[LDA (VWN)] Al4Ge (space group #87): density of states within about 0.2 eV of the Fermi energy = 0.394 states/eV per atom
[DFT-r2SCAN] Ti2MoAlC2 (space group #186): atomic volume = 12.4 Å³ per atom
[GFN1-xTB (tight binding)] B4N2PAs (space group #160), uniaxial strain ∥ [11-20]: +2.4%: strain energy = 5.492 meV per atom, uniaxial stress σ (positive in tension) = 7.644 GPa
[DFT-r2SCAN] Hf4Fe (space group I4/m), at 6 GPa: net magnetization = 0.07 μB per atom
[DFT-r2SCAN] InAl3P3N (space group #156): lowest zone-center optical phonon frequency (negative if imaginary) = 61.38 cm^-1
[DFT-PBEsol] zirconium germanate (space group #141): heat of formation = -2.62 eV/atom
[SevenNet-l3i5 (machine-learned potential)] TiIrCoAl (space group F-43m): lowest zone-center optical phonon frequency (negative if imaginary) = 103.8 cm^-1
[DFT-r2SCAN] Li2ZnGeTe4 (space group #121): calculated minimum vertical band gap = 0.868 eV
[PET-OMAD-S (machine-learned potential)] LuInB2O6 (space group #148): G_VRH = 55.78 GPa, Hill Young's modulus EH = 147.2 GPa, c11 = 252.7 GPa, c12 = 114.9 GPa, c13 = 94.10 GPa, c33 = 156.4 GPa
[DFT-HSE06] KZn2BO3Br2 (space group R32) (remark: doubtful): hole effective mass (harmonic mean over directions) = 1.974 m_e
[DFT-r2SCAN] CsTiO6I (space group #149), ε_biax = -1% in the (0001) plane: calculated bandgap = 2.64 eV
[DFT-r2SCAN] InAl4AsPSb3 (space group #8): calculated bandgap = 1.12 eV
[DFT (LDA)] LiLuNiSn (space group #216), ε_biax = -2% in the (001) plane: strain energy = 8.172 meV per atom, average in-plane stress (σxx + σyy)/2 (tensile > 0) = -4.338 GPa
[r²SCAN+D3(BJ)-ATM] lanthanum tantalate (space group #88), under 1.5 GPa (remark: without LO-TO splitting): top zone-centre optical mode = 831 cm^-1; vs measured: LaTaO4 (P21/c) at ambient pressure: highest zone-centre phonon 832 cm⁻¹ (polycrystal, 97.5% dense, infrared reflectivity fit)
[rSCAN] NaBeP (space group #129): electron effective mass m* = 0.44 m_e
[DFT (LDA)] TaVPd10 (space group #12): net magnetization = 0.10 μB per atom
[WC] Co2LiSn (space group #225), same cell size and shape as Co2FeSn: calculated bandgap = 0.00 eV
[r²SCAN+D3(BJ)] Sn3GeS2Se6 (space group #156): atomic volume = 24.6 Å³ per atom
[DFT-r2SCAN] Si3Ge2Sn (space group #156), uniaxial strain ∥ [0001]: -0.8%: strain energy = 0.754 meV per atom, uniaxial stress σ (positive in tension) = -1.264 GPa
[rigid-ion Morse (force field)] Ba2SrNiO4 (space group C2/c) (remark: doubtful: it relaxed to a cell whose proportions differ from the given one's by over 8%): G_VRH = 29.23 GPa, Hill Young's modulus EH = 75.79 GPa, highest Γ-point phonon frequency of the simulation cell = 648.0 cm^-1, ΔE_mix vs. R-3c Ba3NiO4 and R-3c Sr3NiO4 = 11.05 meV per atom, Hill-averaged Poisson ratio = 0.296, longitudinal sound speed in the polycrystalline material = 4.247 km/s
[PET-MAD-S 1.6 (machine-learned potential)] CaY2SnC (space group #123): lowest zone-center optical phonon frequency (negative if imaginary) = 106.7 cm^-1
[vdW-DF2] Hf2PdPt3Au2 (space group C222): density of states within about 0.4 eV of the Fermi energy = 0.346 states/eV per atom, ΔE_mix vs. I4/mmm HfPd2Au and I4/mmm HfPt2Au = -8.502 meV per atom
[DFT-HSE06] Pb3ZnS2Se2 (space group #160): D_calc = 7.236 g/cc, mean nearest-neighbour (NN) spacing = 2.767 Å, unit cell dimension a = 4.123 Å, c lattice constant = 42.50 Å, average of the 6 shortest interatomic distances from the Zn site = 2.791 Å
[LC-ωPBE] CsNa2LaI6 (space group #146): calculated bandgap = 9.53 eV